Simulation summary

| Compound | Space group | System | experiment | Method | Result |
|---|---|---|---|---|---|
| WMo2VS8 | Pmm2, No. 25 | - | - | rev-vdW-DF2 | lattice constant a 3.169 Å; lattice constant b 12.15 Å; lattice constant c 5.494 Å; density 5.362 g/cm³; mean distance to the nearest neighbour 2.387 Å |
| HfTiRu2O8 | P2/m, No. 10 | +2.4% strain applied along the [100] axis | - | DFT-r2SCAN | lattice constant a 4.733 Å; lattice constant b 3.093 Å; lattice constant c 9.099 Å; density 6.937 g/cm³; mean distance to the nearest neighbour 1.989 Å; shortest distance from Ti to its first shell of neighbours 1.984 Å |
| SiGe5P8 | Pm | at 4 GPa | - | DFT-r2SCAN | lattice constant a 9.610 Å; lattice constant b 3.689 Å; lattice constant c 9.645 Å; density 3.539 g/cm³; mean distance to the nearest neighbour 2.266 Å; shortest distance from Si to its first shell of neighbours 2.181 Å |
| rutile molybdenum(IV) oxide | P4_2/mnm, No. 136 | under 5 GPa pressure, initially in the rutile phase | MoO2 (P21/c) at ambient pressure: density 6470 kg/m³ (298 K); MoO2 (P42/mnm) at ambient pressure: a = 4.847, c = 2.814 Å (diffraction) | DFT-PBE | lattice constant a 4.629 Å; lattice constant c 3.184 Å; density 6.228 g/cm³; mean distance to the nearest neighbour 1.996 Å; shortest distance from Mo to another atom 1.996 Å |
| InGa5As6 | Cm, No. 8 | - | - | DFT-PBEsol | lattice constant a 7.022 Å; lattice constant b 12.16 Å; lattice constant c 7.022 Å; density 5.362 g/cm³; mean distance to the nearest neighbour 2.462 Å; β of the conventional cell 109.5 ° |
| tin(II) oxide | - | two-dimensional (2D) nanosheet | - | DFT-r2SCAN | lattice constant a 3.773 Å; mean distance to the nearest neighbour 2.220 Å; height between the outermost atoms 2.342 Å; shortest distance from O to its first shell of neighbours 2.220 Å; longest distance from O to its first shell of neighbours 2.220 Å |
| TaNbC | P3m1 | - | - | DFT-PBEsol | lattice constant a 3.101 Å; lattice constant c 4.934 Å; density 11.55 g/cm³; mean distance to the nearest neighbour 2.177 Å; shortest distance from Ta to its first shell of neighbours 2.174 Å; longest distance from Ta to its first shell of neighbours 2.174 Å |
| ZrTa3Si4 | Pmm2, No. 25 | at 12 GPa | - | DFT (LDA) | lattice constant a 3.532 Å; lattice constant b 7.422 Å; lattice constant c 4.504 Å; density 10.50 g/cm³; mean distance to the nearest neighbour 2.552 Å; shortest distance from Si to its first shell of neighbours 2.534 Å |
| La2WMoN6 | Pmm2, No. 25 | - | - | DFT-PBE | lattice constant a 3.893 Å; lattice constant b 7.789 Å; lattice constant c 4.586 Å; density 7.661 g/cm³; mean distance to the nearest neighbour 2.019 Å; shortest distance from Mo to its first shell of neighbours 1.772 Å |
| CoPdNi2 | C2/m, No. 12 | -1% strain applied along the [100] axis | - | DFT-PBE | lattice constant a 8.393 Å; lattice constant b 2.604 Å; lattice constant c 4.497 Å; density 9.708 g/cm³; mean distance to the nearest neighbour 2.507 Å; shortest distance from Co to its first shell of neighbours 2.505 Å |
| Ge3Si3N8 | Imm2, No. 44 | +3% (001) biaxial strain | - | DFT-r2SCAN | lattice constant a 5.801 Å; lattice constant b 5.826 Å; lattice constant c 7.800 Å; density 5.218 g/cm³; mean distance to the nearest neighbour 1.865 Å; shortest distance from N to its first shell of neighbours 1.812 Å |
| Cu4In3AlO8 | P2/m, No. 10 | -0.5% strain applied along the [001] axis | - | DFT-r2SCAN | lattice constant a 5.567 Å; lattice constant b 3.188 Å; lattice constant c 11.61 Å; density 6.135 g/cm³; mean distance to the nearest neighbour 1.903 Å; shortest distance from Cu to its first shell of neighbours 1.833 Å |